{"formula": "magnesium fluoride", "sg": "No. 74", "case": "initial structure: Imma", "observed": "MgF2 (P42/mnm): volume = 10.73 Å³/atom (diffraction)", "xc": "DFT-PBE", "volume [Å³ per atom]": 19}
{"formula": "WC-type HfS", "sg": "P-6m2", "xc": "DFT-PBEsol", "volume [Å³ per atom]": 17}
{"formula": "titanium dioxide", "sg": "No. 137", "observed": "TiO2 (P42/mnm): volume = 10.39 Å³/atom (diffraction)", "xc": "PET-OMat-S+D3(BJ) (machine-learned potential)", "volume [Å³ per atom]": 10}
{"formula": "BaPbZrHfO6", "sg": "I-4", "xc": "DFT-PBEsol", "volume [Å³ per atom]": 14}
{"formula": "Cl1 N1 Zn2", "sg": "No. 156", "xc": "DFT (LDA)", "volume [Å³ per atom]": 16}
{"formula": "Se1 Te1 W1", "sg": "No. 6", "case": "+2% isotropic strain within the (001) plane", "xc": "PBE+D3(BJ)", "volume [Å³ per atom]": 23}
{"formula": "Hf1 Mo1 Si1", "sg": "No. 62", "xc": "SevenNet-l3i5 (machine-learned potential)", "volume [Å³ per atom]": 17}
{"formula": "N3 Sc2 Y1", "sg": "No. 71", "xc": "DFT-PBE", "volume [Å³ per atom]": 13}
{"formula": "Sc4InN5", "sg": "Immm", "case": "+0.8% biaxial strain in the (010) plane", "xc": "DFT-PBE", "volume [Å³ per atom]": 12}
{"formula": "cobalt monosilicide", "sg": "No. 194", "xc": "rSCAN", "volume [Å³ per atom]": 15}
{"formula": "gadolinium stannate", "sg": "No. 227", "case": "-4.5% isotropic strain within the (001) plane", "xc": "rigid-ion Morse (force field)", "volume [Å³ per atom]": 13}
{"formula": "Cs2 I6 Pb1 Sn1", "sg": "No. 123", "xc": "PET-MAD-S 1.6 (machine-learned potential)", "volume [Å³ per atom]": 50}
{"formula": "Fe2Ag4GaSi", "sg": "R-3m", "xc": "DFT-PBE", "volume [Å³ per atom]": 16}
{"formula": "Pt1 Sn1 Te6 W1", "sg": "No. 156", "xc": "rev-vdW-DF2", "volume [Å³ per atom]": 28}
{"formula": "ilmenite-type lithium metaarsenate", "observed": "volume = 9.48 Å³/atom (diffraction)", "xc": "PET-OMAD-S (machine-learned potential)", "volume [Å³ per atom]": 10}
{"formula": "Ga1 In1 Lu2 O6", "sg": "No. 187", "xc": "MACE-MPA-0+D3(BJ) (machine-learned potential)", "volume [Å³ per atom]": 13}